DFT results

intermetallic PtAgCu2 [P2/m, no. 10], under biaxial strain of -1% in the (001) plane by PBEsol -> V/N 13.7 Å³ per atom
intermetallic NbRe [Cmmm, no. 65] by PBE -> mass density 14.26 g cm⁻³, average nearest-neighbor distance ⟨dNN⟩ 2.759 Å, cell length a 3.185 Å, cell length b 4.528 Å, c 4.507 Å, mean distance d_avg of the 8 nearest atoms from the Re site 2.764 Å [expt.: Nb0.5Re0.5 (alloy, σ, P42/mnm): density = 14.4 g/cm³]
hexagonal diamond elemental silicon, under uniaxial strain of +2.4% in the [0001] direction by rSCAN (remark: doubtful) -> me* 0.27 m_e [expt.: unstrained Si (Fd-3m): electron mass = 0.26 mₑ (a conductivity mass)]
PtSTe [Cm], Pm order with 50% unlike pairs by PBE+D3(BJ) -> V/N 20.2 Å³ per atom
ordered ZnS0.75Se0.25 [P3m1, no. 156], (11-20) plane strained biaxially by +1.5%, remaining dimensions unchanged by PBEsol (remark: without LO-TO splitting) -> maximum zone-center phonon frequency (no LO-TO splitting) 320 1/cm
Fe5Co4Pd [P4/mmm], -1% biaxial strain in the (001) plane by CHGNet 0.3.0 (machine-learned potential) -> V/N 11.7 Å³ per atom
BiMn2O6Sb [R3, no. 146], under biaxial strain of +1.5% in the (0001) plane by PBEsol (remark: doubtful) -> strain energy 4.410 meV/atom
Co5PdNi4 [P3m1], -2.25% biaxial strain in the (0001) plane by EAM (force field) -> strain energy 13.82 meV/atom, ⟨σ∥⟩ (tension positive) -9.056 GPa